Computed values

GaTaO4 (gallium tantalate) [Pnc2, No. 30]
functional: HSE06
atomic volume: 10.6 Å^3/atom

TiWTaC3 [P3m1]
functional: optB88-vdW
atomic volume: 10.7 Å^3/atom

Pd3In [Pm-3m]
functional: vdW-DF2
calculated bandgap: 0.00 eV

spinel MgIn2O4 [Fd-3m]
functional: HSE06
ΔH_f: -1.98 eV/atom

β-lutetium pyrosilicate
functional: HISS
calculated bandgap: 7.47 eV
measured: optical gap = 7.15 eV (10 K, exciton peak in synchrotron VUV luminescence excitation)

NaScTe2 [P63/mmc, No. 194]
functional: MACE-MPA-0 (machine-learned potential)
ΔH_f: -1.20 eV/atom

RbLiNa2SeS [Imm2, No. 44]
functional: PBEsol
remark: without LO-TO splitting
maximum zone-center phonon frequency (no LO-TO splitting): 339 1/cm

LaAuO3 [P21/m, No. 11]
functional: r2SCAN+D3(BJ)
⟨ε_∞⟩: 5.073
long-wavelength refractive index n_∞ averaged over polarisation directions: 2.252

BeSn2ZnTe4 [C2/m]
functional: PBEsol
atomic volume: 25.4 Å^3/atom

brownmillerite barium indate, -1% biaxial strain in the (001) plane
functional: r2SCAN+D3(BJ)-ATM
calculated minimum direct energy gap: 1.469 eV
measured: Ba2In2O5 (Ima2): optical gap = 2.94 eV (at an unstated temperature, by diffuse reflectance spectroscopy, on a polycrystal)

InAuO2 [P63/mmc, No. 194]
functional: SCAN
remark: doubtful: the gap is so narrow that the bands may be crossed or inverted
calculated bandgap: 0.12 eV

Zn2CdHgS3Se [Pm], -2.4% biaxial strain in the (001) plane
functional: Stillinger-Weber (force field)
lowest q = 0 optical phonon frequency ν_opt (minus sign if imaginary): 64.69 1/cm

2H-tin disulfide [P-3m1, No. 164], +2.25% shear strain between [0001] and [11-20]
functional: HSE06+D3
lowest q = 0 optical phonon frequency ν_opt (minus sign if imaginary): 205.4 1/cm

Mg4CdZnO6 [P2/m]
functional: PBEsol
ΔH_f: -2.21 eV/atom

InGa4P2Sb3 [R3m], at 1 GPa
functional: HSE06
atomic volume: 26.1 Å^3/atom

HfTiRu2 [Fm-3m, No. 225], -1.2% biaxial strain in the (001) plane
functional: HSE06
lowest q = 0 optical phonon frequency ν_opt (minus sign if imaginary): 188.1 1/cm

Cd5SSe3Te [R3m, No. 160], at 8 GPa
functional: GW (G₀W₀@r2SCAN)
calculated bandgap: 1.14 eV

Nb3Mo3RuIr [Pmm2, No. 25]
functional: PET-OMat-S (machine-learned potential)
remark: without LO-TO splitting
maximum zone-center phonon frequency (no LO-TO splitting): 325 1/cm

Mn2FeSi [F-43m, No. 216], on the lattice of Mn2FeGe
functional: PBEsol+SOC
remark: doubtful
net magnetic moment μ: 0.50 μB per atom

W4Nb3 [R-3m]
functional: PBEsol+DMFT
calculated bandgap: 0.00 eV

IrSiTe [P21/c, No. 14]
functional: PET-MAD-S 1.6 (machine-learned potential)
lowest q = 0 optical phonon frequency ν_opt (minus sign if imaginary): 91.07 1/cm
lattice thermal conductivity at 300 K, averaged over x, y and z: 28.78 W/m·K
isotopically pure lattice thermal conductivity κ_pure at 300 K, averaged over x, y and z: 29.97 W/m·K

zinc blende aluminum phosphide [F-43m, No. 216], +3% biaxial strain in the (111) plane
functional: r2SCAN
atomic volume: 21.5 Å^3/atom

Ga7P2As3Sb2 [R3m, No. 160]
functional: TASK
hole effective mass (harmonic mean over directions): 0.170 m_e

CdAl5 [P-1, No. 2]
functional: MACE-MPA-0 (machine-learned potential)
remark: doubtful
ΔH_f: 0.08 eV/atom